Computed values

Calculations on cubic perovskite KCoF₃ with optB86b-vdW (remark: in its own antiferromagnetic order) yield a total magnetic moment per atom of 0.00 μ_B/atom.
Calculations on L21 Mn₂VAl with r²SCANh yield a total magnetic moment per atom of 1.08 μ_B/atom. Measurements on it find a saturation moment per atom of 0.4575 μB (polycrystal, 5 K, SQUID VSM magnetisation).
With B3LYP, we obtain for delafossite CuCrO₂ (remark: in its own antiferromagnetic order) a total magnetic moment per atom of 0.00 μ_B/atom.
Calculations on AlB2-type VB2 (space group P6/mmm) with vdW-DF2 yield a total magnetic moment per atom of 0.00 μ_B/atom.
Calculations on Magnéli phase V₅O₉ with HSE06 hybrid DFT yield a total magnetic moment per atom of 0.50 μ_B/atom.
Calculations on Eu1 Ga2 Se4 (space group Fddd) with RPBE yield a total magnetic moment per atom of 0.00 μ_B/atom.
Calculations on Cr2 O4 Si1 (space group Fddd) with revPBE+D3 (remark: D3 may have made this false; in its own antiferromagnetic order) yield a total magnetic moment per atom of 0.00 μ_B/atom.
With vdW-DF3-opt2, we obtain for hexagonal Ce₂O₃ a total magnetic moment per atom of 0.40 μ_B/atom.
Calculations on rhombohedral TiF₃ with OFR2 (remark: in its own antiferromagnetic order) yield a total magnetic moment per atom of 0.00 μ_B/atom.
With DFT-LDA, we obtain for δ-TiH₂ (space group Fm-3m) a total magnetic moment per atom of 0.00 μ_B/atom.
With revPBE+D3, we obtain for Ge3 La5 (space group P6₃/mcm) a total magnetic moment per atom of 0.00 μ_B/atom.
Calculations on hexagonal MnAs with DFT-LDA (remark: in its own antiferromagnetic order) yield a total magnetic moment per atom of 0.00 μ_B/atom. Experiment gives MnAs (P63/mmc) a saturation moment per atom of 1.7 μB (NiAs type).
Calculations on hexagonal CuS with BEEF-vdW yield a total magnetic moment per atom of 0.00 μ_B/atom.
With optB86b-vdW, we obtain for tetrahedrite Cu₁₂Sb₄S₁₃ a total magnetic moment per atom of 0.00 μ_B/atom.
With rVV10, we obtain for CsCl-type ZrIr a total magnetic moment per atom of 0.00 μ_B/atom.
With B3LYP, we obtain for B2 ZrRu (space group Pm-3m) a total magnetic moment per atom of 0.00 μ_B/atom.
With HSE06+D3, we obtain for As2 Fe2 Sr1 (space group I4/mmm) (remark: in its own antiferromagnetic order) a total magnetic moment per atom of 0.00 μ_B/atom.
Calculations on filled skutterudite CeRu₄Sb₁₂ with HSE06 hybrid DFT yield a total magnetic moment per atom of 0.02 μ_B/atom.
Calculations on tetragonal KO₂ with r²SCAN0 (remark: in its own antiferromagnetic order) yield a total magnetic moment per atom of 0.00 μ_B/atom.
Calculations on O6 Os2 Rb1 (space group Fd-3m) with vdW-DF2 yield a total magnetic moment per atom of 0.00 μ_B/atom.
With r²SCAN+rVV10, we obtain for Au2 Ti1 (space group I4/mmm) (remark: in its own antiferromagnetic order) a total magnetic moment per atom of 0.00 μ_B/atom.
Calculations on Eu₃Fe₅O₁₂ garnet with DFT (PBE) yield a total magnetic moment per atom of 0.65 μ_B/atom. As measured, it has a saturation moment per atom of 0.139 μB (garnet, 0 K).
With optB86b-vdW, we obtain for Fe2MnGa (space group Fm-3m) (remark: in its own antiferromagnetic order) a total magnetic moment per atom of 0.00 μ_B/atom.
With revPBE, we obtain for L12 ThRh₃ a total magnetic moment per atom of 0.00 μ_B/atom.